formula & space group & functional & volume [Å³/atom] & lab value \\
\hline
AlSiCN & Pmc21 & r²SCAN+rVV10 & 10.4 & - \\
BiAsSe3 & R3m & r²SCAN+D4 & 26.1 & - \\
Ni2ScAs2 & P4/nmm & r2SCAN meta-GGA & 15.0 & - \\
NpRbO3 & Pm-3m & r2SCAN meta-GGA & 16.0 & - \\
Ru15Sr16O48 & P-1 & r2SCAN meta-GGA & 12.3 & - \\
Nb36BeSr5O96 & Pm & r2SCAN meta-GGA & 13.0 & - \\
In5CaO8 & R-3m & r2SCAN meta-GGA & 14.1 & - \\
CrCsF4 & P-62m & r²SCAN+U & 17.2 & volume 17.28 Å³/atom (293 K, diffraction) \\
CuAg3La20S32 & I-4 & r²SCANh & 23.7 & - \\
Co2Zr6N & C2/m & r2SCAN meta-GGA & 18.0 & - \\
MnSr2As2 & Ibam & r2SCAN meta-GGA & 27.3 & - \\
FeAs3O6 & Cmc2_1 & r²SCAN+U & 15.8 & - \\
Ti2CeSr2O7 & I4/mmm & r²SCAN+rVV10 & 12.8 & - \\
chalcopyrite CdSiAs2 & I-42d & r2SCAN meta-GGA & 23.9 & - \\
wolframite-type MgWO4 & P2/c & r2SCAN meta-GGA & 10.9 & volume 10.98 Å³/atom (diffraction) \\
Al7Ag8YO16 & P-3m1 & r²SCANh & 11.6 & - \\
Ag4Tl5Te4 & C2/m & r²SCAN+rVV10 & 28.7 & - \\
K2SHI & P2_1/m & r²SCAN+rVV10 & 30.5 & - \\
Th6Mn23-type Fe23Zr6 & - & r2SCAN meta-GGA & 14.0 & volume 13.77 Å³/atom (diffraction) \\
AlFe2B2 & Cmmm & r2SCAN meta-GGA & 9.1 & volume 9.28 Å³/atom (diffraction) \\
NiNd8Ag7Cs16Br48 & I4/mmm & HSEsol & 35.8 & - \\
rutile MoO2 & - & r²SCAN+U & 11.6 & volume 11.02 Å³/atom (diffraction) \\
AgCuIn2Sn2S8 & Imm2 & r²SCAN+rVV10 & 21.4 & - \\
PrHgSn2 & P4/mmm & r²SCAN+rVV10 & 25.8 & - \\
Ca6MoO8 & Fm-3m & r2SCAN meta-GGA & 14.1 & - \\
HoZn2 & Imma & r2SCAN meta-GGA & 19.3 & volume 19.97 Å³/atom (diffraction) \\
Y7NbV8O32 & I-4 & r2SCAN meta-GGA & 11.6 & - \\
Ni5AsTe2 & I4/mmm & r²SCAN+rVV10 & 16.1 & - \\
CaZn2As2 & P-3m1 & HSE06 hybrid DFT & 21.1 & volume 21.03 Å³/atom (diffraction) \\
Zn2As2O7 & C2/m & r²SCAN+rVV10 & 11.8 & Zn2As2O7 (C2/c): volume 12.13 Å³/atom (240 K, diffraction) \\
VIn24Si11S36 & P1 & r²SCAN+rVV10 & 25.1 & - \\
β-NaFeO2-type SnMgN2 & - & HSE06 hybrid DFT & 13.8 & - \\